Simulation summary

* B2 HfRu in Pm-3m: DFT (r2SCAN) bulk modulus B_0 212 GPa
* La2Mn2O7 in Fd-3m: SevenNet-l3i5 (machine-learned potential) bulk modulus B_0 169 GPa
* NiSi in P6_3/mmc, started as NiAs type: DFT (PBE) bulk modulus B_0 164 GPa [experiment: NiSi (Pnma): bulk modulus = 165 GPa (powder, 300 K, synchrotron X-ray diffraction in a diamond anvil cell)]
* SnWTe4 in P2/m: rev-vdW-DF2 bulk modulus B_0 34 GPa
* InN in P63/mmc: rev-vdW-DF2 bulk modulus B_0 155 GPa [experiment: InN (wurtzite, P63mc): bulk modulus = 140 GPa (300 K, adiabatic, derived from measured elastic constants)]
* Al7P4As2Sb in Cm: SevenNet-l3i5 (machine-learned potential) bulk modulus B_0 70 GPa
* cinnabar CdTe in P3_121, on the lattice of HgTe: optB88-vdW bulk modulus B_0 29 GPa [experiment: unstrained CdTe (cubic, F-43m): bulk modulus = 42.4 GPa (298 K)]
* BiSb3SeTe5 in Cm: SevenNet-0+D3(BJ) (machine-learned potential) bulk modulus B_0 43 GPa
* L12 Cu3Pt: vdW-DF2 bulk modulus B_0 118 GPa
* rock-salt SeSn in Fm-3m: PET-MAD-S 1.6 (machine-learned potential) bulk modulus B_0 50 GPa [experiment: SeSn (alpha-SeSn, GeS type, orthorhombic Pnma): bulk modulus = 31.1 GPa (synchrotron powder XRD in DAC)]
* AlAsGaSb in R3m: PET-OMAD-S (machine-learned potential) bulk modulus B_0 54 GPa
* NbV2W3 in Cmmm: SevenNet-l3i5 (machine-learned potential) bulk modulus B_0 268 GPa
* ScInN2 in P-3m1: PET-OMat-S (machine-learned potential) bulk modulus B_0 177 GPa
* body-centered cubic Na: DFT (r2SCAN) bulk modulus B_0 8 GPa [experiment: bulk modulus = 6.2 GPa (298 K)]
* C2SiTi in P6_3mc: MACE-MPA-0 (machine-learned potential) bulk modulus B_0 167 GPa
* NbW3 in Ama2: PET-MAD-S 1.6 (machine-learned potential) bulk modulus B_0 218 GPa